DFT results

Task: estimate the PBE result for EuS (Fm-3m) (remark: doubtful).
Answer: average DOS within approximately ±0.2 eV of the Fermi level 0.707 states/eV per atom and spin polarization near the Fermi level 81.03 %

Q: What does PBE give for the (111) surface of Au (Fm-3m) (11.8 Å film)?
A: The average DOS within approximately ±0.2 eV of the Fermi level is 0.304 states/eV per atom.

Q: What does optB88-vdW give for a (010) slab of ordered Hf0.5Ti0.5Si (Pmc2_1) (slab thickness = 10.3 Å)?
A: The average DOS within approximately ±0.2 eV of the Fermi level is 0.710 states/eV per atom.

Q: What does r2SCAN give for a (10-10)-oriented film of TaN (approx. thickness 8 Å, V instead of the outermost Ta)?
A: The average DOS within approximately ±0.2 eV of the Fermi level is 0.360 states/eV per atom, the spin polarization near the Fermi level is 71.65 % and the maximum local spin moment is 1.717 μ_B.

Task: estimate the PBEsol result for a (001)-oriented film of TaC (approx. thickness 13 Å, Nb instead of the outermost Ta).
Answer: average DOS within approximately ±0.2 eV of the Fermi level 0.297 states/eV per atom

Task: estimate the r2SCAN result for a (10-11) slab of 3R-CaSi2 (slab thickness = 16.1 Å).
Answer: average DOS within approximately ±0.2 eV of the Fermi level 0.333 states/eV per atom

Task: estimate the PBEsol result for a (10-10)-oriented film of AuSn (approx. thickness 8 Å, Cu instead of the outermost Sn).
Answer: average DOS within approximately ±0.2 eV of the Fermi level 0.298 states/eV per atom

Q: What does PBEsol give for FeNiB2 (P2_1/m)?
A: The average DOS within approximately ±0.2 eV of the Fermi level is 0.427 states/eV per atom.

Task: estimate the PBEsol result for a (0001) slab of Cu3Sn (P6_3/mmc) (slab thickness = 4.3 Å).
Answer: average DOS within approximately ±0.2 eV of the Fermi level 0.510 states/eV per atom

Q: What does PBE give for a (010) slab of Ca2WN2 (C2/m) (slab thickness = 5.2 Å)?
A: The average DOS within approximately ±0.2 eV of the Fermi level is 0.532 states/eV per atom.

Q: What does LDA give for Heusler TiCo2Sn (Fm-3m)?
A: The average DOS within approximately ±0.2 eV of the Fermi level is 0.776 states/eV per atom, the average band velocity magnitude at EF is 2.008 10⁵ m/s, the spin polarization near the Fermi level is -12.48 % and the maximum local spin moment is 0.865 μ_B.
In experiments on TiCo2Sn (Fm-3m), the ordered moment is 1.03 μB (for Co, Moment per Co).

Task: estimate the r2SCAN result for a (11-20) slab of R8 Sn (d_slab = 18.3 Å, hydrogen termination).
Answer: average DOS within approximately ±0.2 eV of the Fermi level 0.043 states/eV per atom

Q: What does PBEsol give for a (001) slab of WGeSi (C2/m) (slab thickness = 6.0 Å)?
A: The average DOS within approximately ±0.2 eV of the Fermi level is 0.640 states/eV per atom.

Task: estimate the LDA (VWN) result for the (111) surface of NaTl-type LiCd (Fd-3m) (7.6 Å film).
Answer: average DOS within approximately ±0.2 eV of the Fermi level 0.424 states/eV per atom

Task: estimate the PBEsol result for PdNiSi2 (Pmn21).
Answer: average DOS within approximately ±0.2 eV of the Fermi level 0.292 states/eV per atom, arithmetic mean of the Voigt and Reuss shear moduli 69.43 GPa, Hill Young's modulus EH 184.1 GPa, ν (Hill average) 0.326, longitudinal acoustic velocity (polycrystalline average) 6.224 km s⁻¹ and shear sound speed (polycrystalline) 3.165 km s⁻¹

Task: estimate the PBEsol result for the (10-11) surface of Mo2N (R-3m) (9.8 Å film).
Answer: average DOS within approximately ±0.2 eV of the Fermi level 0.665 states/eV per atom

Q: What does WC give for a (111) slab of Cr (Im-3m) (slab thickness = 8.9 Å)?
A: The average DOS within approximately ±0.2 eV of the Fermi level is 0.927 states/eV per atom.

Task: estimate the RPBE result for TaSi2 (I4/mmm).
Answer: average DOS within approximately ±0.2 eV of the Fermi level 0.281 states/eV per atom and average band velocity magnitude at EF 7.569 10⁵ m/s

Q: What does optB88-vdW give for ScNbS4 (P2/m)?
A: The average DOS within approximately ±0.2 eV of the Fermi level is 0.136 states/eV per atom.

Task: estimate the PBE result for a (100) slab of V2Al5 (P4/mbm) (slab thickness = 13.4 Å).
Answer: average DOS within approximately ±0.2 eV of the Fermi level 0.878 states/eV per atom

Task: estimate the PBEsol result for a (001) slab of rammelsbergite (NiAs2) (Pnnm) (slab thickness = 5.4 Å).
Answer: average DOS within approximately ±0.2 eV of the Fermi level 0.545 states/eV per atom

Q: What does PW91 give for a (110) slab of YInN2 (P4/mmm) (slab thickness = 9.6 Å) (remark: doubtful)?
A: The average DOS within approximately ±0.2 eV of the Fermi level is 0.060 states/eV per atom.

Q: What does PBE give for a (100)-oriented film of ordered Zr0.5Ti0.5Si (~7 Å thick, indexed on the ordered crystal's axes, outermost Ti replaced by Co) (remark: doubtful: the average over energy may be far from the value at the Fermi level itself, and can even change the other way)?
A: The average DOS within approximately ±0.2 eV of the Fermi level is 0.589 states/eV per atom.

Task: estimate the AM05 result for CoGa2 (P4/mmm).
Answer: average DOS within approximately ±0.2 eV of the Fermi level 0.478 states/eV per atom and average band velocity magnitude at EF 4.850 10⁵ m/s